Simulation summary

Formula; Space group; Case; observed; Functional; Remark; Result
orthorhombic VO2; #74; spins alternating (100) planes; -; DFT (PBEsol); -; "N(E) within ~0.4 eV of E_F 0.417 states/eV per atom; largest atomic spin magnetic moment 0.900 μ_B; ΔE with respect to the FM-initialized state 36.69 meV per V atom"
orthorhombic ordered Ga0.5Al0.5Sb0.25As0.75; #42; at 1 GPa; -; HSE06@PBE; -; calculated band gap 1.3 eV
trigonal LuInGa2O6; #164; -; -; DFT (PBEsol); -; "lattice parameter along the a axis 3.372 Å; unit cell dimension c 11.82 Å; ρ_calc 7.491 g/cm³; mean nearest-neighbour (NN) spacing 1.988 Å; shortest Lu–X distance (X in the first shell) 2.193 Å; longest Lu bond length in the first coordination shell 2.193 Å"
cubic TlPbI3; #221; -; TlPbI3 (Cmcm): volume 40.81 Å³/atom (diffraction); DFT (PBE); -; volume 51 Å³/atom
cubic ZnTe; -; -3% uniaxial strain along [110]; unstrained ZnTe (cubic, F-43m): band gap 2.28 eV (300 K, direct); PBE0; -; calculated E_g^dir 2.515 eV
BiOCl; Pnma; -; BiOCl (P4/nmm): smallest direct gap 3.5 eV (298 K, optical absorption); PBE+D3(BJ); -; calculated E_g^dir 3.332 eV
hexagonal SiC; #187; -; SiC (phase not stated): formation enthalpy -0.338 eV/atom (298 K, marked uncertain); DFT (PBE); doubtful: it includes the strain energy of another functional's geometry; E_form 1.0 eV/atom
orthorhombic ordered Sn0.25Ge0.5Si0.25O2; #35; -; -; DFT (PBE); -; compression modulus 208 GPa